Simulation summary

Calculations on Hf2MnZn (space group P4/mmm) with DFT (r2SCAN) yield a volume of 16.8 Å³ per atom.

Calculations on tetragonal Rh2CaSi2 (space group I4/mmm, tetragonal) with DFT (r2SCAN) yield a volume of 16.6 Å³ per atom.

Calculations on CaHfGeO5 (space group P-1) (no spin) with DFT (r2SCAN) yield a volume of 13.2 Å³ per atom.

With r2SCAN+U, we obtain for clinopyroxene MgGeO3 a volume of 10.9 Å³ per atom. Experiment gives MgGeO3 (C2/c) a volume of 10.88 Å³/atom (293 K, diffraction).

With r2SCAN+rVV10, we obtain for Cu2HgSiTe2Se2 (space group C2) a volume of 24.8 Å³ per atom.

Calculations on Ti3GaN (space group Pm-3m) with DFT (r2SCAN) yield a volume of 13.7 Å³ per atom.

Calculations on cubic Co3Fe (space group Fm-3m, cubic) with DFT (r2SCAN) yield a volume of 11.2 Å³ per atom.

With DFT (r2SCAN), we obtain for monoclinic Ni3Ca4C5 (space group C2/m, monoclinic) a volume of 15.5 Å³ per atom.